formula & space group & system & functional & remark & result & experimental value \\
\hline
TiGeTe$_{4}$ & Cmc2$_{1}$, #36 & Sb$_\text{Te}$ (site 4 of 4), site fraction 1/24 & HSE06+D3(BJ) & - & calculated largest spacing between adjacent energy levels near the Fermi level 0.292 eV; calculated E$_{LUMO}$ − E$_{HOMO}$ 0.000 eV & - \\
VWPd & P4/nmm, #129 & - & PET-OMat-S (machine-learned potential) & - & shear modulus (VRH average) 21.67 GPa; VRH Young's modulus 62.63 GPa; elastic constant C$_{11}$ 229.6 GPa; elastic constant C$_{12}$ 152.8 GPa; elastic constant C$_{13}$ 198.4 GPa; elastic constant C$_{33}$ 212.0 GPa & - \\
BaMgGe & P2$_{1}$3, #198 & - & DFT-r2SCAN & - & cell parameter a 7.266 Å & - \\
SrCuTeF & P4/nmm & Y substituting for Sr, 25% Y & DFT-r2SCAN & - & calculated largest spacing between adjacent energy levels near the Fermi level 1.292 eV; calculated E$_{LUMO}$ − E$_{HOMO}$ 0.176 eV & - \\
Mg2NiO4 & Imma & Au substituting for Ni, 1 in 8 & WC & - & total magnetic moment per cell 0.939 μ_B; maximum site-projected spin moment 0.309 μ_B & - \\
BaSrO$_{2}$ & P4/mmm, #123 & - & DFT-HSE06 & - & calculated VBM–CBM gap 3.6 eV & - \\
LaAuGa$_{2}$Al$_{4}$ & P4/mmm, #123 & Hg$_\text{Ga}$, site fraction 1/8 & r²SCAN+SOC & - & D(E) averaged from about 0.4 eV below to about 0.4 eV above E$_{F}$ 0.213 states/eV per atom & - \\
LaYO$_{3}$ & C2/m, #12 & - & MS-PBEl & doubtful: it includes the strain energy of another functional's geometry & E$_{mix}$ (ref. La$_{2}$O$_{3}$ and Y$_{2}$O$_{3}$, both P-3m1) 22.93 meV/atom & - \\
AuZn & P213 & (001) surface, 10.0 Å film & DFT-HSE06 & - & work function φ 4.6 eV & - \\
(11-20) In$_{3}$AlO$_{6}$ surface & P-6m2, #187 & 5.1 Å thick film & HISS & - & electron affinity (EA) 3.9 eV & - \\
KAu$_{2}$AsSe$_{4}$ & I222, #23 & - & DFT-HSE06 & - & median photon energy hν for optical transitions 5.111 eV & - \\
Y$_{9}$In$_{3}$O$_{2}$ & P-3m1, #164 & - & DFT-r2SCAN & - & cell parameter a 6.806 Å; unit-cell parameter c 8.372 Å & - \\
(001) NiSi surface & Pmmn, #59 & 9.4 Å thick film & DFT-r2SCAN & - & work function φ 4.6 eV & NiSi (Pnma): work function = 4.84 eV (approximate value) \\
Fe$_{2}$Pt & - & (001)-oriented film, ca. 11 Å thick, outermost iron exchanged for copper & DFT-HSE06 & doubtful & work function φ 4.6 eV & - \\
CoPtNi$_{3}$Al$_{3}$ & Pm, #6 & Al$_\text{Ni}^{×}$ (site 2 of 3), vs. pure elements, 24 atoms/cell & DFT-HSE06 & doubtful: it includes the strain energy of another functional's geometry & defect formation enthalpy ΔH$_{f}$ -0.1 eV & - \\
BaV$_{2}$CoO$_{8}$ & P-3, #147 & - & PBEsol+DMFT & - & largest paramagnetic-state d-shell local moment at long times 1.020 μ_B; max. instantaneous d moment 1.568 μ_B & - \\
HfPtS4 & P-3m1 & neutral S vacancy (next to 3 Hf), 24-atom cell, from the pure elements & DFT (LDA) & doubtful: it includes the strain energy of another functional's geometry & defect formation enthalpy ΔH$_{f}$ 4.5 eV & - \\
TiW2MoAl12 & Pmm2 & neutral Al vacancy (site 1 of 8), 32-atom cell & DFT-r2SCAN & - & average displacement of first-nearest-neighbor atoms away from the defect site -0.008 Å; greatest distance moved by any host atom 0.131 Å & - \\
AlHfNbO6 & P42nm & N substituting for O (site 1 of 3), 8.33% N & DFT-r2SCAN & - & calculated largest spacing between adjacent energy levels near the Fermi level 1.573 eV; calculated E$_{LUMO}$ − E$_{HOMO}$ 1.573 eV & - \\
ZrRu2Si2 & I4/mmm & - & DFT-HSE06 & - & D(E) averaged from about 0.2 eV below to about 0.2 eV above E$_{F}$ 0.255 states/eV per atom & - \\
(100) La$_{2}$Y$_{2}$Ge$_{2}$O surface & I4/mmm, #139 & 11.3 Å thick film & HISS & - & D(E) averaged from about 0.2 eV below to about 0.2 eV above E$_{F}$ 0.689 states/eV per atom & - \\
Cu3Ti-type Cu$_{3}$Sn & - & - & DFT-HSE06 & - & calculated VBM–CBM gap 0.0 eV & Cu3Sn (Cmcm): band gap = 0 eV (metallic, no gap) \\
Ti3TaRu2 & P4/mmm & Zr substituting for Ta, 1 in 4 & DFT-r2SCAN & - & D(E) averaged from about 0.4 eV below to about 0.4 eV above E$_{F}$ 0.619 states/eV per atom & - \\
MgRh$_{4}$Zn$_{2}$Ge & P4/mmm, #123 & Ga$_\text{Zn}$ (site 2 of 2), site fraction 1/8 & DFT-PBEsol & - & substitution energy -0.8 eV & - \\
V$_{3}$PtN & Pm-3m, #221 & - & rMS-RPBEl & - & D(E) averaged from about 0.4 eV below to about 0.4 eV above E$_{F}$ 0.910 states/eV per atom & - \\
Hg$_{3}$Zn$_{3}$SeTe$_{5}$ & Pm, #6 & Au$_\text{Hg}$ (site 3 of 3), site fraction 1/6 & r²SCAN+D3(BJ)-ATM & doubtful: the moment doesn't fit the electron count, so bands are partly filled on this k-mesh & calculated E$_{LUMO}$ − E$_{HOMO}$ 0.000 eV & - \\
Cu$_{8}$As & I4/mmm, #139 & - & MACE-MPA-0 (machine-learned potential) & - & formation energy 0.0 eV atom⁻¹ & - \\
(110) Ag$_{2}$CdGeSe$_{2}$Te$_{2}$ surface & Fmm2, #42 & 6.1 Å thick film & DFT-HSE06 & - & electron affinity (EA) 4.0 eV & - \\
W$_{4}$Ta$_{7}$Mo$_{5}$ & P-43m, #215 & - & optB88-vdW & - & formation energy -0.1 eV atom⁻¹ & - \\
Hf2Te3Se3 & Pm & - & rVV10 & - & shear modulus (VRH average) 18.03 GPa; VRH Young's modulus 46.63 GPa; ω$_{max}$(Γ) of the simulation cell 208.0 cm⁻¹; E$_{mix}$ (ref. HfTe$_{3}$ and HfSe$_{3}$, both P-1) 5.637 meV/atom; Poisson's ratio (Voigt–Reuss–Hill average) 0.293 & - \\
GaAl$_{3}$P$_{2}$As$_{2}$ & P3m1, #156 & - & HISS & - & calculated direct gap E$_{g}$,dir 2.515 eV & - \\
CaIrSn & P31m, #157 & Vac$_\text{Ir}^{×}$ (next to 6 Ca and 3 Sn), cell size N$_{atoms}$ = 27 & DFT-r2SCAN & - & average displacement of first-nearest-neighbor atoms away from the defect site 0.043 Å; greatest distance moved by any host atom 0.085 Å & - \\